Simulation summary

Mn₂RhB₂ [Cmmm], [010], [001] shear strain component = +4.5% by r²SCAN-L => net moment 1.2 μB/atom
Ba₂ScAuO₄ [P4/mmm] by PBEsol (remark: without LO-TO splitting) => top optical phonon 688 cm-1
YCuOSe [P4/nmm], P = 2.5 GPa by r²SCAN => lattice constant a 3.847 Å, lattice constant c 8.619 Å, density 6.443 g/cm³, mean distance to the nearest neighbour 2.355 Å, shortest distance from O to its first shell of neighbours 2.225 Å, longest distance from O to its first shell of neighbours 2.225 Å; vs experiment: YCuOSe (tetragonal layered LaCuOS-type, P4/nmm) at ambient pressure: a = 3.879, c = 8.731 Å (powder XRD)
Mg₄PtCuGe₂ [P-6m2] by r²SCAN+SOC => energy of formation -0.3 eV/atom
Sr2LaAl9 [R-3m] by HSE06 (remark: doubtful: it includes the strain energy of another functional's geometry) => energy of formation -0.3 eV/atom
Nb₄TaC₂N₃ [P-6m2] by MACE-MPA-0 (machine-learned potential) => lowest optical phonon at the zone centre (negative if imaginary) 65.27 cm⁻¹
La₄SnSe₃ [I4/mmm] by PBEsol => volume 29 Å³/atom
ScZrAl₄ [F-43m] by PBEsol (remark: without LO-TO splitting) => top optical phonon 484 cm-1
CaNi₂AgZn₂ [P-3m1] by PBEsol => volume 16 Å³/atom
Cd2Zn3Se3Te2 [R3m], +1% biaxial strain in the (11-20) plane, other dimensions held by HSE06 => calculated smallest direct gap 0.847 eV, energy relative to the unstrained cell 2.047 meV/atom, mean in-plane stress, positive in tension 1.147 GPa
Cd₂GeSiSb₄ [I-4] by r²SCAN => calculated smallest direct gap 0.164 eV
Sc2Te2Se [Cc], +1.5% shear strain between [010] and [001] by r²SCAN => lowest optical phonon at the zone centre (negative if imaginary) 60.06 cm⁻¹
RbBiSe2 [R-3m] by PBEsol => static permittivity 30
Ti₂CoRuPt₂Al₂ [C222] by r²SCAN => density of states within about 0.4 eV of the Fermi level 0.409 states/eV per atom, spin polarisation near the Fermi level 7.66 %, highest zone-centre vibration of the computed cell 363.6 cm⁻¹, largest spin moment on one atom 1.651 μB
Ca₂PtGaO₆ [R-3], P = 4 GPa by HSE06 => lowest optical phonon at the zone centre (negative if imaginary) 64.99 cm⁻¹
RbAg₃Te₂ [P-3m1], (0001) in-plane biaxial strain of +1.6% by LDA (remark: doubtful: it relaxed to a cell whose proportions differ from the given one's by over 8%) => energy relative to the unstrained cell 1.243 meV/atom, mean in-plane stress, positive in tension 0.388 GPa
AgRhS₂ [R-3m] by MACE-MPA-0 (machine-learned potential) => elastic constant C44 9.40 GPa, Poisson's ratio (Hill average) 0.357
AlVGe [P4/nmm] by SevenNet-l3i5 (machine-learned potential) (remark: without LO-TO splitting) => top optical phonon 364 cm-1
Mg4MnSe2Te3 [Imm2] by HISS (remark: not the ground state) => calculated band gap 2.9 eV
Cd₃Pt₂Au [P4/mmm] by HSE06 => volume 18 Å³/atom
TaMoVCrC₂ [P4mm], uniaxially strained by +1% along [110] by PBEsol (remark: without LO-TO splitting) => top optical phonon 721 cm-1
MgAl2SnO6 [R3] by HSE06+BSE => refractive index at 589 nm with excitons 1.936
LaPdSi [P-6m2], uniaxially strained by +1.2% along [1-100] by HSE06 => density of states within about 0.2 eV of the Fermi level 0.573 states/eV per atom, mean Fermi velocity 4.961 10⁵ m/s, energy relative to the unstrained cell 1.054 meV/atom, uniaxial stress, positive in tension 1.010 GPa
Sr₂TaNbO₇ [Cm] by MACE-MPA-0 (machine-learned potential) => shear modulus (Hill average) 19.90 GPa, Young's modulus (Hill average) 54.49 GPa, highest zone-centre vibration of the computed cell 802.8 cm⁻¹, energy of mixing from Sr2Nb2O7 and Sr2Ta2O7 in the C2/m structure 0.197 meV/atom, Poisson's ratio (Hill average) 0.369, longitudinal speed of sound in a polycrystal 4.578 km/s